DFT results

Within DFT (r2SCAN), SnPt5Sb (space group P4/mmm) (at 12 GPa) is found to have a near-Fermi-level density of states (DOS, window half-width ≈ 0.2 eV) of 0.378 states/eV per atom.
TiZr2Ge2 (space group P4/mbm) was studied in OFR2, where its near-Fermi-level density of states (DOS, window half-width ≈ 0.2 eV) equals 0.975 states/eV per atom.
Within DFT (r2SCAN), Al4Ga4Sb5As3 (space group P3m1) is found to have a cell volume per atom of 26.7 Å^3/atom.
Within DFT (r2SCAN), Ru3ZrN4 (space group Cmmm) (at 6 GPa) is found to have a near-Fermi-level density of states (DOS, window half-width ≈ 0.2 eV) of 0.846 states/eV per atom.
HfRuBr6 (space group P-31m) (on the lattice of HfRuI6) was studied in rev-vdW-DF2, where its elastic stiffness constant C11 equals 0.74 GPa, its elastic stiffness constant C12 equals -1.28 GPa, its elastic stiffness constant C13 equals -2.02 GPa, its elastic stiffness constant C33 equals 42.21 GPa and its elastic stiffness constant C44 equals 1.77 GPa.
A15 SnNb3 (-3% biaxial strain in the (110) plane) was studied in r2SCAN-L, where its calculated band gap equals 0.00 eV. As measured, unstrained SnNb3 (A15, Pm-3n) has a band gap of 0 eV (a metal, no gap).
Within OFR2, InSb (space group C2/m) is found to have an E_form of 0.11 eV atom⁻¹. As measured, InSb (F-43m) has a formation enthalpy of -7.44 kcal/mol (298 K).
C18H14O2Se2 (space group P-1) (on the lattice of C18H14O2S2) was studied in DFT (LDA), where its calculated band gap equals 0.60 eV.
Within DFT (PBEsol), L12-ordered PtFe3 is found to have a crystal density of 12.15 g/cm3, a mean nearest-neighbour distance of 2.597 angstrom, a unit cell dimension a of 3.673 angstrom and a mean distance between the platinum site and the 8 closest atoms of 2.597 angstrom. In the lab, it shows a = 3.72 Å.
Within DFT (LDA), N (space group Immm) (at 1.5 GPa) is found to have a calculated band gap of 6.61 eV. In experiments on N2 (Pa-3), the optical gap is 8.5 eV (film, 6 K, VUV absorption).
Within DFT (PBEsol), Sr2AuBiO6 (space group C2/m) is found to have a cell volume per atom of 15.1 Å^3/atom.
Within MACE-MPA-0 (machine-learned potential), Co3Rh2 (space group I4/mmm) is found to have an E_form of 0.06 eV atom⁻¹.
Within rVV10, CS2 (space group P4_2/mnm) (at 0.5 GPa) is found to have a cell volume per atom of 24.4 Å^3/atom.
C22H10Cl4N2 (space group P-1) (at 6 GPa) was studied in r2SCAN+D3(BJ), where its cell volume per atom equals 9.7 Å^3/atom. When C22H10Cl4N2 (P-1) at ambient pressure is measured, the volume is 12.57 Å³/atom (174 K, diffraction).
Within v2-sregTM, CBr2Se4 (space group Pna2_1) is found to have a CBM effective mass of 0.54 mₑ.
Within PET-OMat-S (machine-learned potential), CrV2TiC4 (space group R3m) (-0.75% biaxial strain in the (0001) plane) is found to have an E(ε) − E(0) of 1.776 meV per atom and an average in-plane normal stress (+ tensile, − compressive) of -4.208 GPa.
AgCo (space group R-3m) (at 4 GPa) was studied in hybrid DFT (HSE06), where its near-Fermi-level density of states (DOS, window half-width ≈ 0.2 eV) equals 0.460 states/eV per atom, its spin polarization near the Fermi level equals -53.63 % and its max. atomic spin moment ms equals 2.194 Bohr magnetons.
Within DFT (PBEsol), TiAg4Te4 (space group I-42m) is found to have an E_form of -0.23 eV atom⁻¹.
Within HSEsol, ZrLuSi2 (space group Amm2) (on the lattice of YLuSi2) is found to have a mean carrier speed at the Fermi energy of 4.655 10⁵ m/s.
CTe2 (space group Cmce) was studied in HSE06+D3(BJ), where its lowest zone-centre optic mode frequency (negative when imaginary) equals 34.21 cm⁻¹.
Within hybrid DFT (HSE06), YBaSe2H (space group P4/mmm) (on the lattice of BaYSe2F) is found to have a calculated minimum direct energy gap of 2.740 eV, a Hill-averaged shear modulus GH of 28.78 GPa, a Young's modulus (Voigt–Reuss–Hill average) of 71.45 GPa, an elastic stiffness constant C11 of 118.0 GPa, an elastic stiffness constant C12 of 29.27 GPa and an elastic stiffness constant C13 of 11.89 GPa.
HgBeSi2N4 (space group C222) was studied in DFT (r2SCAN), where its crystal density equals 4.368 g/cm3, its mean nearest-neighbour distance equals 1.703 angstrom, its unit cell dimension a equals 4.815 angstrom, its b-axis lattice constant equals 10.32 angstrom, its c equals 4.924 angstrom and its mean distance between the silicon site and the 2 closest atoms equals 1.603 angstrom.
NbB2 (space group P6/mmm) (on the lattice of WB2) was studied in DFT (r2SCAN), where its calculated band gap equals 0.00 eV. In experiments on unstrained NbB2 (P6/mmm), the band gap is 0 eV (a metal, no gap).
Within DFT (r2SCAN), ZnO2 (space group I4_1/amd) is found to have a crystal density of 4.608 g/cm3, a mean nearest-neighbour distance of 1.893 angstrom, a unit cell dimension a of 3.834 angstrom, a c of 9.552 angstrom and a minimum nearest-neighbour distance for Zn of 1.893 angstrom. Measurements on ZnO2 (Pa-3) find a density of 5.5 g/cm³ (298 K).